La$_{2}$CuVO$_{6}$ in No. 123 by PET-OMat-S (machine-learned potential) -> polycrystalline shear modulus in the Voigt-Reuss-Hill approximation 27.93 GPa, Young's modulus (Voigt–Reuss–Hill average) 79.30 GPa, single-crystal elastic constant C11 289.0 GPa, single-crystal elastic constant C12 81.79 GPa, single-crystal elastic constant C13 133.3 GPa, single-crystal elastic constant C33 207.3 GPa
ordered Hf$_{0.5}$Zr$_{0.5}$S$_{2}$ in No. 164 by PBE+D3(BJ) -> polycrystalline shear modulus in the Voigt-Reuss-Hill approximation 28.61 GPa, Young's modulus (Voigt–Reuss–Hill average) 69.35 GPa, single-crystal elastic constant C11 142.7 GPa, single-crystal elastic constant C12 27.08 GPa, single-crystal elastic constant C13 8.78 GPa
wurtzite CdO in P63mc by MACE-MPA-0+D3(BJ) (machine-learned potential) -> polycrystalline shear modulus in the Voigt-Reuss-Hill approximation 15.60 GPa, Young's modulus (Voigt–Reuss–Hill average) 44.41 GPa, single-crystal elastic constant C11 129.8 GPa, single-crystal elastic constant C12 99.82 GPa, single-crystal elastic constant C13 84.78 GPa, single-crystal elastic constant C33 96.36 GPa
Al$_{3}$PAs$_{2}$ in No. 156 by GFN1-xTB (tight binding) -> polycrystalline shear modulus in the Voigt-Reuss-Hill approximation 31.04 GPa, Young's modulus (Voigt–Reuss–Hill average) 80.87 GPa, single-crystal elastic constant C11 117.9 GPa, single-crystal elastic constant C12 47.85 GPa, single-crystal elastic constant C13 39.33 GPa, single-crystal elastic constant C33 126.0 GPa
AgPtAu$_{2}$ in No. 187 by MACE-MPA-0 (machine-learned potential) -> polycrystalline shear modulus in the Voigt-Reuss-Hill approximation 32.91 GPa, Young's modulus (Voigt–Reuss–Hill average) 91.37 GPa, single-crystal elastic constant C11 198.1 GPa, single-crystal elastic constant C12 123.4 GPa, single-crystal elastic constant C13 98.19 GPa, single-crystal elastic constant C33 191.4 GPa
Ga$_{4}$P$_{2}$AsSb in No. 8 by PBEsol -> polycrystalline shear modulus in the Voigt-Reuss-Hill approximation 42.31 GPa, Young's modulus (Voigt–Reuss–Hill average) 105.5 GPa, Poisson's ratio ν$_{H}$ in the Hill approximation 0.246, estimated Vickers hardness (empirical correlation) 6.389 GPa, aggregate compressional wave velocity V$_{P}$ 5.058 km s⁻¹, polycrystalline transverse sound velocity 2.934 km s⁻¹
TiO2 in P42/mnm, on the lattice of SnO2 by PBE -> polycrystalline shear modulus in the Voigt-Reuss-Hill approximation 65.65 GPa, Young's modulus (Voigt–Reuss–Hill average) 152.1 GPa, single-crystal elastic constant C11 116.5 GPa, single-crystal elastic constant C12 9.33 GPa, single-crystal elastic constant C13 76.52 GPa; vs expt.: unstrained TiO2 (rutile, P42/mnm): shear modulus 108.1 GPa (isotropic polycrystalline average), Young's modulus 284.2 GPa (polycrystal, 298 K), C11 273 GPa (single crystal, 293 K), C12 178 GPa (single crystal, 298 K, adiabatic), C13 147 GPa (single crystal)
galena (PbS) in No. 225 by revTPSS -> polycrystalline shear modulus in the Voigt-Reuss-Hill approximation 31.01 GPa, Young's modulus (Voigt–Reuss–Hill average) 79.20 GPa, single-crystal elastic constant C11 147.1 GPa, single-crystal elastic constant C12 15.29 GPa, single-crystal elastic constant C44 17.71 GPa; vs expt.: shear modulus 33 GPa (cubic, polycrystal, 293 K, isotropic average from single-crystal data), Young's modulus 68.95 GPa (polycrystal, PECS sintered, resonant ultrasound spectroscopy), C11 127 GPa (galena, single crystal, 298 K), C12 29.8 GPa (300 K), C44 25 GPa (single crystal)
Al$_{3}$P$_{2}$As in No. 44 by PBE+D4 -> polycrystalline shear modulus in the Voigt-Reuss-Hill approximation 46.21 GPa, Young's modulus (Voigt–Reuss–Hill average) 116.9 GPa, Poisson's ratio ν$_{H}$ in the Hill approximation 0.265, estimated Vickers hardness (empirical correlation) 6.978 GPa, aggregate compressional wave velocity V$_{P}$ 7.115 km s⁻¹
YBi$_{2}$Pb in No. 123 by PET-OMat-S (machine-learned potential) -> polycrystalline shear modulus in the Voigt-Reuss-Hill approximation 13.03 GPa, Young's modulus (Voigt–Reuss–Hill average) 35.82 GPa, single-crystal elastic constant C11 63.09 GPa, single-crystal elastic constant C12 33.24 GPa, single-crystal elastic constant C13 43.31 GPa, single-crystal elastic constant C33 66.37 GPa
Hf3Zr2N5 in Immm by PET-OMAD-S (machine-learned potential) -> polycrystalline shear modulus in the Voigt-Reuss-Hill approximation 148.0 GPa, Young's modulus (Voigt–Reuss–Hill average) 372.7 GPa, Poisson's ratio ν$_{H}$ in the Hill approximation 0.259, aggregate compressional wave velocity V$_{P}$ 6.333 km s⁻¹, polycrystalline transverse sound velocity 3.612 km s⁻¹, elastic Debye temperature θ$_{D}$ 529.0 K
GaSb, fixed GaBi cell by r2SCAN+D4 -> polycrystalline shear modulus in the Voigt-Reuss-Hill approximation 29.59 GPa, Young's modulus (Voigt–Reuss–Hill average) 67.82 GPa, single-crystal elastic constant C11 61.54 GPa, single-crystal elastic constant C12 17.12 GPa, single-crystal elastic constant C44 35.86 GPa, Poisson's ratio ν$_{H}$ in the Hill approximation 0.146; vs expt.: unstrained GaSb (F-43m): shear modulus 34.2 GPa (isotropic average of measured elastic constants), C11 88 GPa, C12 40.2 GPa (300 K); unstrained GaSb (zincblende, F-43m): Young's modulus 88 GPa (isotropic polycrystal average), C44 43.3 GPa (single crystal), Poisson's ratio 0.31
ZnTiO3 in C2/m by MACE-MPA-0 (machine-learned potential) -> polycrystalline shear modulus in the Voigt-Reuss-Hill approximation 40.97 GPa, Young's modulus (Voigt–Reuss–Hill average) 109.4 GPa, Poisson's ratio ν$_{H}$ in the Hill approximation 0.335, aggregate compressional wave velocity V$_{P}$ 6.090 km s⁻¹, polycrystalline transverse sound velocity 3.034 km s⁻¹, elastic Debye temperature θ$_{D}$ 442.3 K
La$_{2}$PtPdBi$_{2}$ in No. 160 by PBE (remark: doubtful) -> polycrystalline shear modulus in the Voigt-Reuss-Hill approximation 32.81 GPa, Young's modulus (Voigt–Reuss–Hill average) 85.64 GPa, single-crystal elastic constant C11 115.7 GPa, single-crystal elastic constant C12 49.68 GPa, single-crystal elastic constant C13 54.36 GPa, single-crystal elastic constant C33 110.6 GPa
SnO in No. 129, fixed PbO cell by rev-vdW-DF2 -> polycrystalline shear modulus in the Voigt-Reuss-Hill approximation 16.76 GPa, Young's modulus (Voigt–Reuss–Hill average) 37.85 GPa, single-crystal elastic constant C11 54.97 GPa, single-crystal elastic constant C12 46.00 GPa, single-crystal elastic constant C13 1.32 GPa
Ta$_{3}$W$_{2}$C$_{5}$ in No. 12 by PET-OMat-S (machine-learned potential) -> polycrystalline shear modulus in the Voigt-Reuss-Hill approximation 164.9 GPa, Young's modulus (Voigt–Reuss–Hill average) 422.8 GPa
B4NP3 in R3m by PET-MAD-S 1.6 (machine-learned potential) -> polycrystalline shear modulus in the Voigt-Reuss-Hill approximation 141.4 GPa, Young's modulus (Voigt–Reuss–Hill average) 341.0 GPa, single-crystal elastic constant C11 352.4 GPa, single-crystal elastic constant C12 142.7 GPa, single-crystal elastic constant C13 59.93 GPa, single-crystal elastic constant C33 514.0 GPa
LuPtNiSi$_{2}$ in No. 107 by MACE-MPA-0 (machine-learned potential) -> polycrystalline shear modulus in the Voigt-Reuss-Hill approximation 41.84 GPa, Young's modulus (Voigt–Reuss–Hill average) 114.8 GPa, single-crystal elastic constant C11 191.8 GPa, single-crystal elastic constant C12 120.2 GPa, single-crystal elastic constant C13 134.5 GPa, single-crystal elastic constant C33 182.4 GPa
MgAl$_{2}$S$_{2}$Se$_{2}$ in No. 5 by PET-OMat-S (machine-learned potential) -> polycrystalline shear modulus in the Voigt-Reuss-Hill approximation 20.82 GPa, Young's modulus (Voigt–Reuss–Hill average) 52.45 GPa
ordered Cd$_{0.5}$Zn$_{0.5}$O in No. 156 by SevenNet-0 (machine-learned potential) -> polycrystalline shear modulus in the Voigt-Reuss-Hill approximation 25.33 GPa, Young's modulus (Voigt–Reuss–Hill average) 70.42 GPa, energy relative to the R3m phase -3.04 meV/atom, Poisson's ratio ν$_{H}$ in the Hill approximation 0.390, aggregate compressional wave velocity V$_{P}$ 4.852 km s⁻¹, polycrystalline transverse sound velocity 2.062 km s⁻¹
ZrNbB$_{4}$ in No. 191, fixed TiNbB$_{4}$ cell by PET-OMAD-S (machine-learned potential) -> polycrystalline shear modulus in the Voigt-Reuss-Hill approximation 260.8 GPa, Young's modulus (Voigt–Reuss–Hill average) 621.6 GPa, single-crystal elastic constant C11 678.8 GPa, single-crystal elastic constant C12 116.8 GPa, single-crystal elastic constant C13 230.7 GPa, single-crystal elastic constant C33 513.5 GPa
rock salt BAs by MACE-MPA-0 (machine-learned potential) -> polycrystalline shear modulus in the Voigt-Reuss-Hill approximation 81.63 GPa, Young's modulus (Voigt–Reuss–Hill average) 206.6 GPa, single-crystal elastic constant C11 283.2 GPa, single-crystal elastic constant C12 78.26 GPa, single-crystal elastic constant C44 70.08 GPa, Poisson's ratio ν$_{H}$ in the Hill approximation 0.265; vs expt.: BAs (cubic, F-43m): Young's modulus 388 GPa (single crystal), Poisson's ratio 0.22; BAs (zincblende, F-43m): shear modulus 128 GPa (single crystal, averaged)
MgZn$_{2}$Se$_{3}$ in No. 156 by MACE-MPA-0 (machine-learned potential) -> polycrystalline shear modulus in the Voigt-Reuss-Hill approximation 22.05 GPa, Young's modulus (Voigt–Reuss–Hill average) 58.09 GPa, single-crystal elastic constant C11 84.68 GPa, single-crystal elastic constant C12 41.35 GPa, single-crystal elastic constant C13 31.48 GPa, single-crystal elastic constant C33 99.02 GPa
Ga$_{2}$AlPAs$_{2}$ in No. 156 by MACE-MPA-0 (machine-learned potential) -> polycrystalline shear modulus in the Voigt-Reuss-Hill approximation 38.62 GPa, Young's modulus (Voigt–Reuss–Hill average) 99.26 GPa, single-crystal elastic constant C11 138.5 GPa, single-crystal elastic constant C12 52.29 GPa, single-crystal elastic constant C13 42.55 GPa, single-crystal elastic constant C33 141.1 GPa
Mg3ZnO4 in Pm-3m by MACE-MPA-0 (machine-learned potential) -> polycrystalline shear modulus in the Voigt-Reuss-Hill approximation 99.89 GPa, Young's modulus (Voigt–Reuss–Hill average) 247.1 GPa, energy relative to the Cmmm phase -2.23 meV/atom
Fe$_{2}$PtPdNi$_{8}$ in No. 6 by SevenNet-l3i5 (machine-learned potential) -> polycrystalline shear modulus in the Voigt-Reuss-Hill approximation 69.39 GPa, Young's modulus (Voigt–Reuss–Hill average) 187.2 GPa, Poisson's ratio ν$_{H}$ in the Hill approximation 0.348, aggregate compressional wave velocity V$_{P}$ 5.350 km s⁻¹, polycrystalline transverse sound velocity 2.580 km s⁻¹, elastic Debye temperature θ$_{D}$ 380.1 K
Fe3MnNi2B6 in Amm2 by MACE-MPA-0 (machine-learned potential) -> polycrystalline shear modulus in the Voigt-Reuss-Hill approximation 141.8 GPa, Young's modulus (Voigt–Reuss–Hill average) 349.6 GPa
HfWSiPd in No. 47 by PET-OMAD-S (machine-learned potential) -> polycrystalline shear modulus in the Voigt-Reuss-Hill approximation 80.78 GPa, Young's modulus (Voigt–Reuss–Hill average) 212.8 GPa, Poisson's ratio ν$_{H}$ in the Hill approximation 0.318, aggregate compressional wave velocity V$_{P}$ 4.779 km s⁻¹, polycrystalline transverse sound velocity 2.471 km s⁻¹, elastic Debye temperature θ$_{D}$ 329.7 K
Ge$_{2}$N$_{2}$O in No. 12 by PBE -> polycrystalline shear modulus in the Voigt-Reuss-Hill approximation 114.1 GPa, Young's modulus (Voigt–Reuss–Hill average) 283.9 GPa, energy relative to the Cmc21 phase 124.0 meV/atom
Hf$_{3}$AlC$_{2}$ MAX phase in No. 194 by MACE-MPA-0 (machine-learned potential) -> polycrystalline shear modulus in the Voigt-Reuss-Hill approximation 117.3 GPa, Young's modulus (Voigt–Reuss–Hill average) 288.1 GPa, single-crystal elastic constant C11 348.2 GPa, single-crystal elastic constant C12 96.17 GPa, single-crystal elastic constant C13 95.58 GPa, single-crystal elastic constant C33 316.3 GPa
ordered InP$_{0.5}$Sb$_{0.5}$ in No. 115 by MACE-MPA-0+D3(BJ) (machine-learned potential) -> polycrystalline shear modulus in the Voigt-Reuss-Hill approximation 18.46 GPa, Young's modulus (Voigt–Reuss–Hill average) 49.67 GPa, single-crystal elastic constant C11 84.09 GPa, single-crystal elastic constant C12 33.84 GPa, single-crystal elastic constant C13 45.80 GPa, single-crystal elastic constant C33 64.51 GPa
Mg$_{4}$AlNbO$_{8}$ in No. 82 by MACE-MPA-0+D3(BJ) (machine-learned potential) -> polycrystalline shear modulus in the Voigt-Reuss-Hill approximation 26.24 GPa, Young's modulus (Voigt–Reuss–Hill average) 71.46 GPa, single-crystal elastic constant C11 99.96 GPa, single-crystal elastic constant C12 85.34 GPa, single-crystal elastic constant C13 72.90 GPa, single-crystal elastic constant C33 113.5 GPa